Calculated properties

BaV2HfO6 (P4/mmm) by DFT-r2SCAN → magnetization M 0.4 μ_B/atom
UMn2Ge2 (I4/mmm, no. 139), (001) in-plane biaxial strain of +3.6%, no out-of-plane cell relaxation by DFT-r2SCAN → magnetization M 2.1 μ_B/atom; vs experiment: unstrained UMn2Ge2 (I4/mmm): saturation moment per atom 1.23 μB (single crystal, pulsed-field magnetisation along the easy c axis)